Computed values

AuAsF4 (space group Cmmm); PET-MAD-S 1.6 (machine-learned potential) (remark: without LO-TO splitting); highest-frequency Γ mode without LO–TO splitting 438 1/cm
PbZnH₄ (space group P4/mmm, No. 123); SCAN (remark: doubtful: it includes the strain energy of another functional's geometry); formation enthalpy 0.55 eV/atom
In₂GeSiO₇ (space group Cm, No. 8); MACE-MPA-0 (machine-learned potential); formation enthalpy -2.10 eV/atom
Ga2SeS, sheet; PBE+D3 (remark: doubtful); electron affinity (EA) 4.02 eV
VPt₃Se₈ (space group P3̄m1, No. 164), ε_[11̄00] = -2%, uniaxial; PBE+D3(BJ); avg. transverse strain εT 0.759 %
TiSiN₂O (space group Cc, No. 9); SevenNet-0 (machine-learned potential); G_VRH 40.23 GPa; Young's modulus (Voigt–Reuss–Hill average) 107.5 GPa; VRH Poisson's ratio 0.336; longitudinal wave velocity of the polycrystalline aggregate 7.702 km s⁻¹; transverse acoustic velocity vT in polycrystalline form 3.826 km s⁻¹; θD from elastic constants 524.3 K
Pb₃ZrTi₂O₉ (space group Pmm2, No. 25); GLLB-SC (remark: doubtful); mh* (harmonic average over directions) 0.618 m0
HgZnTe₂ (space group P4̄m2, No. 115), ε_[001] = -4.5%, uniaxial; DFT (PBE); elastic strain energy 6.016 meV per atom; uniaxial normal stress (compression negative) -1.195 GPa
Pb₂ZrTiO₆ (space group P4mm, No. 99), +1.6% biaxial strain parallel to (001), zero out-of-plane strain; PET-OMAD-S+D3(BJ) (machine-learned potential); elastic strain energy 6.621 meV per atom; average of the two in-plane principal stresses (tension taken as positive) 4.886 GPa
Al₅As₂Sb₃ (space group I4̄m2, No. 119), +0.5% equibiaxial strain in (001); SevenNet-l3i5 (machine-learned potential) (remark: without LO-TO splitting); highest-frequency Γ mode without LO–TO splitting 328 1/cm
ScTaO₄ (space group P2₁, No. 4), ε_[100] = +0.5%, uniaxial; DFT (PBE); lattice constant a 5.084 Å; length of lattice vector b 5.089 Å; c-axis lattice parameter 5.272 Å; density 7.166 g cm⁻³; nearest-neighbor distance averaged over all atoms 2.028 Å; minimum distance from O to its nearest neighbors 1.960 Å
Pb₃HfZr₂O₉ (space group P4/mmm, No. 123); DFT (PBE) (remark: doubtful); conduction-band effective mass 0.28 m0
Al₃In (space group I4/mmm, No. 139); RPBE; V/N 19.7 Å³/atom
TiZr (space group Pmmn, No. 59); DFT (PBEsol) (remark: doubtful); mean Fermi velocity ⟨vF⟩ 2.407 10⁵ m/s
LaCuHf2O6 (space group P4/mmm); DFT (PBE); min. optical phonon freq. at Γ (imag. as negative) -137.0 1/cm
L12 Pt3Fe (space group Pm-3m); revPBE (remark: not the ground state); V/N 15.2 Å³/atom [experimental value: volume 14.42 Å³/atom (diffraction)]
InAl₃N₄ (space group P6̄m2, No. 187); GW (G₀W₀@PBEsol); computed Eg^dir 3.216 eV
Mn₂PtNi₅ (space group P4/mmm, No. 123); DFT-LDA; DOS near EF (about ±0.2 eV) 1.302 states/eV per atom; spin polarisation in the vicinity of the Fermi level 23.18 %; maximum spin magnetic moment on a single atom 3.005 μB
Sn₄SiGe₃ (space group P3m1, No. 156); r2SCAN meta-GGA; V/N 28.4 Å³/atom
Co₃NiSi₄ (space group R3, No. 146), ε_[0001] = -1.2%, uniaxial; AM05; V/N 10.6 Å³/atom
Lu₄As₃P (space group Pm3̄m, No. 221); DFT (PBEsol); formation enthalpy -1.50 eV/atom
WC-type MoP, +2.4% equibiaxial strain in (0001); DFT (PBE); out-of-plane strain ε⊥ for the (0001) orientation -1.408 %
VNbO₄ (space group I4̄m2, No. 119); DFT-LDA; magnetization M 0.30 μB per atom
Ga₃AlO₆ (space group Cm, No. 8), -1% equibiaxial strain in (010); revPBE; computed Eg 2.80 eV [experimental value: Al0.5Ga1.5O3 (alloy, monoclinic beta, C2/m): band gap 5.15 eV (film, XPS energy loss onset)]
beta-tin-type InSb (space group I4̄m2, No. 119), +1% biaxial strain parallel to (001), zero out-of-plane strain; DFT (PBEsol); DOS near EF (about ±0.2 eV) 0.414 states/eV per atom; mean Fermi velocity ⟨vF⟩ 12.01 10⁵ m/s; elastic strain energy 2.225 meV per atom; average of the two in-plane principal stresses (tension taken as positive) 1.242 GPa
rutile GeO2 (space group P42/mnm); DFT (PBE); computed Eg 1.25 eV [experimental value: band gap 4.68 eV (rutile, 10 K, optical absorption)]
SnGa₄Te₇ (space group P3̄m1, No. 164); PBE+D3(BJ); formation enthalpy -0.20 eV/atom
Ga3AlN4 (space group P3m1), +1% biaxial strain in the (0001) plane; GW (G₀W₀@PBE); computed Eg^dir 3.463 eV [experimental value: Ga3AlN4 (alloy, P63mc): band gap 3.95 eV (film, 106 nm, 300 K, spectroscopic ellipsometry)]
RhFe (space group Pm3̄m, No. 221), lattice fixed to that of CoFe; AM05; DOS near EF (about ±0.2 eV) 1.451 states/eV per atom; mean Fermi velocity ⟨vF⟩ 3.359 10⁵ m/s; spin polarisation in the vicinity of the Fermi level -29.49 %; maximum spin magnetic moment on a single atom 2.629 μB [experimental value: unstrained RhFe (Pm-3m): ordered moment 3.3 μB (for Fe, in the antiferromagnetic phase, by neutron diffraction)]
Hf₂N₂O (space group Imm2, No. 44); DFT (PBE); incompressibility 72 GPa
HfZr₃O₈ (space group Pmm2, No. 25), +1.6% equibiaxial strain in (100); DFT (PBE); mh* (harmonic average over directions) 1.264 m0
AlCu (space group P-6m2); PET-MAD-S 1.6 (machine-learned potential) (remark: without LO-TO splitting); highest-frequency Γ mode without LO–TO splitting 313 1/cm